First-principles data

[r²SCAN+rVV10] KGeI3 (No. 161): volume = 40.7 Å³ per atom
[r²SCAN+rVV10] gallium oxide (Ga2O3) (No. 164): volume = 10.3 Å³ per atom; vs lab value: Ga2O3 (C2/m): volume = 10.44 Å³/atom (273 K, diffraction)